DFT results

Compound & Symmetry & Theory & Result & observed \\
\hline
Sr2Au3In6 & P-62m & r2SCAN & plasma frequency ω_p 3.79 eV; Fermi velocity v_F (rms) 6.64 ×10⁵ m/s; bulk resistivity × electron mean free path 24.5 ×10⁻¹⁶ Ω m²; ħω_p,min 3.16 eV; largest principal plasma frequency 4.82 eV; electrical resistivity times electron mean free path (ρ·λ) for transport along the best axis 14.0 ×10⁻¹⁶ Ω m² & - \\
Ce3K4Se8Tl & R-3m, #166 & r²SCAN+rVV10 & plasma frequency ω_p 1.12 eV; Fermi velocity v_F (rms) 1.02 ×10⁵ m/s; bulk resistivity × electron mean free path 97.8 ×10⁻¹⁶ Ω m²; ħω_p,min 0.09 eV; largest principal plasma frequency 1.38 eV; electrical resistivity times electron mean free path (ρ·λ) for transport along the best axis 65.5 ×10⁻¹⁶ Ω m² & - \\
K2NpO6Pt & I4/mmm, #139 & r2SCAN & plasma frequency ω_p 1.30 eV; Fermi velocity v_F (rms) 1.45 ×10⁵ m/s; bulk resistivity × electron mean free path 56.0 ×10⁻¹⁶ Ω m²; ħω_p,min 0.25 eV; largest principal plasma frequency 1.59 eV; electrical resistivity times electron mean free path (ρ·λ) for transport along the best axis 38.8 ×10⁻¹⁶ Ω m² & - \\
triclinic iridium ditelluride & P-1, #2 & r²SCAN+rVV10 & plasma frequency ω_p 3.30 eV; Fermi velocity v_F (rms) 5.87 ×10⁵ m/s; bulk resistivity × electron mean free path 28.1 ×10⁻¹⁶ Ω m²; ħω_p,min 1.80 eV; largest principal plasma frequency 4.42 eV; electrical resistivity times electron mean free path (ρ·λ) for transport along the best axis 16.2 ×10⁻¹⁶ Ω m² & IrTe2 (P-3m1): plasma energy = 4.84 eV (roughly, in the basal plane, at 300 K, by optical reflectance, on a single crystal) \\
Au6Ba2CuIn & C2/m, #12 & r2SCAN & plasma frequency ω_p 3.62 eV; Fermi velocity v_F (rms) 5.87 ×10⁵ m/s; bulk resistivity × electron mean free path 23.5 ×10⁻¹⁶ Ω m²; ħω_p,min 2.45 eV; largest principal plasma frequency 4.18 eV; electrical resistivity times electron mean free path (ρ·λ) for transport along the best axis 17.8 ×10⁻¹⁶ Ω m² & - \\
B2 CaPd & - & r2SCAN & plasma frequency ω_p 4.85 eV; Fermi velocity v_F (rms) 7.68 ×10⁵ m/s; bulk resistivity × electron mean free path 17.1 ×10⁻¹⁶ Ω m² & - \\
Ni13Pt2 & P-1, #2 & r2SCAN & plasma frequency ω_p 4.54 eV; Fermi velocity v_F (rms) 3.15 ×10⁵ m/s; bulk resistivity × electron mean free path 10.6 ×10⁻¹⁶ Ω m²; ħω_p,min 4.16 eV; largest principal plasma frequency 4.77 eV; electrical resistivity times electron mean free path (ρ·λ) for transport along the best axis 8.98 ×10⁻¹⁶ Ω m² & - \\
Nb3RuTa2 & Cmmm, #65 & r2SCAN & plasma frequency ω_p 5.53 eV; Fermi velocity v_F (rms) 5.57 ×10⁵ m/s; bulk resistivity × electron mean free path 9.67 ×10⁻¹⁶ Ω m²; ħω_p,min 5.03 eV; largest principal plasma frequency 6.28 eV; electrical resistivity times electron mean free path (ρ·λ) for transport along the best axis 7.75 ×10⁻¹⁶ Ω m² & - \\
TiCr2B4 & Immm & r2SCAN & plasma frequency ω_p 2.84 eV; Fermi velocity v_F (rms) 2.29 ×10⁵ m/s; bulk resistivity × electron mean free path 15.3 ×10⁻¹⁶ Ω m²; ħω_p,min 2.59 eV; largest principal plasma frequency 3.24 eV; electrical resistivity times electron mean free path (ρ·λ) for transport along the best axis 12.1 ×10⁻¹⁶ Ω m² & - \\
BiHf2P & R3m, #160 & r2SCAN & plasma frequency ω_p 1.59 eV; Fermi velocity v_F (rms) 4.83 ×10⁵ m/s; bulk resistivity × electron mean free path 99.6 ×10⁻¹⁶ Ω m²; ħω_p,min 1.28 eV; largest principal plasma frequency 1.73 eV; electrical resistivity times electron mean free path (ρ·λ) for transport along the best axis 87.5 ×10⁻¹⁶ Ω m² & - \\
Al2LaPd3 & Cmcm, #63 & r2SCAN & plasma frequency ω_p 3.80 eV; Fermi velocity v_F (rms) 4.64 ×10⁵ m/s; bulk resistivity × electron mean free path 17.0 ×10⁻¹⁶ Ω m²; ħω_p,min 2.99 eV; largest principal plasma frequency 4.26 eV; electrical resistivity times electron mean free path (ρ·λ) for transport along the best axis 14.2 ×10⁻¹⁶ Ω m² & - \\
La2CuGaAl6 & P4mm & r2SCAN & plasma frequency ω_p 2.87 eV; Fermi velocity v_F (rms) 4.83 ×10⁵ m/s; bulk resistivity × electron mean free path 31.0 ×10⁻¹⁶ Ω m²; ħω_p,min 2.46 eV; largest principal plasma frequency 3.06 eV; electrical resistivity times electron mean free path (ρ·λ) for transport along the best axis 27.9 ×10⁻¹⁶ Ω m² & - \\